DFT results

vdW-DF-C09 predicts that Hg3Se2S (Cm) has an average volume per atom of 28.2 Å³/atom.
HSE predicts that rhombohedral barium lanthanum tantalum oxide Ba$_2$LaTaO$_6$ (R$\bar{3}$, No. 148) has a calculated lowest direct band-gap energy E$_{dir}$ of 5.276 eV.
PBEsol+D3(BJ) gives cubic copper gallium oxide CuGa$_5$O$_8$ (F$\bar{4}$3m, No. 216) a heat of formation of -1.78 eV per atom.
HSE predicts that tetragonal strontium lead tin oxide SrPb$_2$SnO (P4/mmm, No. 123) has a G$_H$ of 30.37 GPa, an E$_{VRH}$ of 76.90 GPa, an elastic modulus C$_{11}$ of 98.52 GPa, an elastic modulus C$_{12}$ of 26.05 GPa, an elastic modulus C$_{13}$ of 31.63 GPa and an elastic modulus C$_{33}$ of 120.7 GPa.
r²SCAN predicts that Tl2ZrF6 (P-3m1) (+3% biaxial strain in the (0001) plane) (remark: doubtful: two programs disagree under PBEsol) has a unit cell dimension c of 4.673 Å.
Experimentally, unstrained HfSiO4 (I41/amd) has a = 6.572, c = 5.963 Å (diffraction). Experimentally, unstrained HfSiO4 (tetragonal, I41/amd) has a density of 7 g/cm³ (298 K). HSE predicts that zircon-type HfSiO$_4$ (+0.5% [001] uniaxial strain) has a unit-cell parameter a of 6.581 Å, a unit cell dimension c of 5.989 Å, a ρ of 6.928 g cm⁻³, an average nearest-neighbor distance of 1.706 Å, a minimum first-shell coordination distance d$_{min}$ of Si of 1.623 Å and a maximum first-shell bond length around silicon of 1.623 Å.
r2SCAN+D4 predicts that rhombohedral rubidium indium oxide RbInO$_2$ (R$\bar{3}$m, No. 166) (remark: without LO-TO splitting) has a highest-frequency Γ mode without LO–TO splitting of 485 cm⁻¹.
PET-OMat-S (machine-learned potential) predicts that TaRu5Si4 (P4/mmm) (remark: without LO-TO splitting) has a highest-frequency Γ mode without LO–TO splitting of 447 cm⁻¹.